DFT results

With BLYP, we obtain for wurtzite InP a volume per atom of 28.0 Å³/atom. Experimentally, InP (F-43m) has a volume of 25.41 Å³/atom (diffraction).
Calculations on orthorhombic Ni₂InSb (space group Pmn2₁) (+1% [100] uniaxial strain) with PET-OMat-S (machine-learned potential) yield a volume per atom of 16.9 Å³/atom.
With PBEsol, we obtain for cubic RuGe (space group Pm3̄m) a longitudinal wave speed cL in a polycrystal of 5.705 km s⁻¹, a transverse sound velocity vt of the polycrystalline aggregate of 2.796 km s⁻¹ and a Debye temperature from elastic constants of 392.6 K.
Calculations on orthorhombic Ga₃PAs₂ (space group Imm2) ([010], [100] shear strain component = +1.12%) with SevenNet-l3i5 (machine-learned potential) yield an energy difference ΔE with respect to the unstrained lattice of 0.199 meV atom⁻¹ and a τ_shear of 0.255 GPa.
With PBEsol, we obtain for BaPbTi2O6 (space group Amm2) (+1.5% biaxial strain in the (001) plane) a conduction-band effective mass of 0.79 m_0.
Calculations on SiC (space group Pmma) with PW91 yield a DOS near EF (about ±0.2 eV) of 0.238 states/eV per atom and an average Fermi velocity of 7.439 10⁵ m/s.
With PBE, we obtain for TiReSi (space group P-62m) (+2% uniaxial strain along [0001]) (remark: without LO-TO splitting) a highest phonon wavenumber at q = 0 (without LO–TO splitting) of 467 cm-1.
With PBEsol, we obtain for rock-salt MgS (space group Fm-3m) (+1.5% biaxial strain in the (111) plane) a lattice constant a of 5.216 Å, a theoretical density of 2.639 g cm⁻³, an average nearest-neighbour interatomic distance of 2.608 Å, a minimum first-shell distance around Mg of 2.608 Å, a longest Mg–X distance (X = first-shell neighbor) of 2.608 Å and a strain perpendicular to the (111) plane of -0.843 %. In experiments on unstrained MgS (NaCl type, Fm-3m), a = 5.202 Å (298 K). In experiments on unstrained MgS (cubic, Fm-3m), the density is 2.68 g/cm³ (298 K).
With PBEsol, we obtain for hexagonal YFe₂ (space group P6₃/mmc) (+0.75% biaxial strain parallel to (0001)) a DOS near EF (about ±0.4 eV) of 1.063 states/eV per atom, a spin polarization near EF of -14.96 %, a largest atomic spin magnetic moment of 1.727 μ_B, an energy difference ΔE with respect to the unstrained lattice of 1.016 meV atom⁻¹ and an average of the two in-plane principal stresses (tension taken as positive) of 1.331 GPa. As measured, unstrained YFe2 (cubic, Fd-3m) has an ordered moment of 1.77 μB (for Fe, from net magnetization and neutron Y moment).
With SevenNet-l3i5 (machine-learned potential), we obtain for α-KBH₄ (space group F4̄3m) (+1% [110] uniaxial strain) an energy difference ΔE with respect to the unstrained lattice of 0.068 meV atom⁻¹ and a uniaxial stress (tension positive) of 0.176 GPa.
Calculations on orthorhombic MgInAlO₄ (space group Imma) (-1.5% biaxial strain parallel to (001)) with r2SCAN yield a conduction-band effective mass of 0.33 m_0.
With SevenNet-l3i5 (machine-learned potential), we obtain for tetragonal Li₂InCl₅ (space group I4/m) a c44 of 5.10 GPa, an isotropic Poisson ratio (VRH) of 0.293, a longitudinal wave speed cL in a polycrystal of 3.509 km s⁻¹, a transverse sound velocity vt of the polycrystalline aggregate of 1.899 km s⁻¹ and a Debye temperature from elastic constants of 219.8 K.